DFT results

PBEsol run on TaLaSr2O6 (space group #12) finished: bulk modulus = 134 GPa
PBEsol run on (0 1 0)-oriented InHg2CuSe4 surface (space group #8), 10.5 Å thin film finished: electron affinity = 4.58 eV
r2SCAN run on tin dioxide (SnO2) (space group #180) finished: volume = 22.8 Å³/atom; vs experimental value: SnO2 (P42/mnm): volume = 11.91 Å³/atom (diffraction)
vdW-DF2 run on (1 0 0)-oriented Al2Zr3 surface (space group #136), 15.2 Å thin film finished: work function = 3.92 eV
HSE06 run on Sc4AsSb2Bi (space group #10), As(Bi)[0] center, 32-atom supercell, elemental reference states (remark: doubtful: it includes the strain energy of another functional's geometry) finished: defect formation energy = -1.45 eV
BLYP run on YFeC (space group P42/mmc), La substituting for Y, 1 in 8 finished: density of states within about 0.4 eV of the Fermi level = 0.838 states/eV per atom, spin polarisation near the Fermi level = -32.96 %, net spin moment of the cell = 8.248 μB, largest spin moment on one atom = 1.204 μB
PBEsol run on In2Pd7Ba3 (space group #12), Tl(In) center, on 1 of 6 sublattice sites finished: lattice constant a = 10.03 Å, lattice constant b = 5.776 Å, lattice constant c = 9.376 Å, mean distance from the doped site to its 6 nearest neighbours = 2.749 Å, change in volume per atom = 0.277 %
r2SCAN+rVV10 run on (1 1 1)-oriented vacancy-ordered double perovskite rubidium hexachlorozirconate surface, 17.5 Å thin film finished: ionization energy = 7.19 eV
r2SCAN+rVV10 run on Pt2MnO6 (space group #162) finished: elastic constant C33 = 51.69 GPa, elastic constant C44 = 20.96 GPa, largest spin moment on one atom = 2.961 μB, Poisson's ratio (Hill average) = 0.237
PBEsol run on plutonium oxychloride (PuOCl) (space group #129), (1 0 0)-oriented surface, 9.8 Å thin film (remark: doubtful) finished: work function = 3.31 eV
r2SCAN+rVV10 run on MnGeS4 (space group #12) finished: density of states within about 0.2 eV of the Fermi level = 0.117 states/eV per atom, spin polarisation near the Fermi level = 11.21 %, largest spin moment on one atom = 3.062 μB
r2SCAN run on BiCu, Sb(Bi) center (11-fold site) in a sheet, on 1 of 16 sublattice sites finished: substitution energy = 0.01 eV
PBEsol run on (0 0 1)-oriented NaCl-type neptunium monosulfide surface, 5.4 Å thin film finished: work function = 3.08 eV
HISS run on Cd5STe4 (space group Cm), neutral Cd vacancy (site 3 of 5), 30-atom cell (remark: doubtful) finished: net spin moment of the cell = 2 μB
r2SCAN run on AlB2N3 (space group #6), V(Al)[0] center (site 1 of 2), cell size N_atoms = 48 finished: mean outward shift of the defect site's first shell of neighbours = 0.016 Å, largest shift of a host atom = 0.163 Å
HSE06 run on YNi3Zn2 (space group Cmmm), neutral Y interstitial, 36-atom cell, from the pure elements (remark: doubtful: it includes the strain energy of another functional's geometry) finished: defect formation energy = 3.62 eV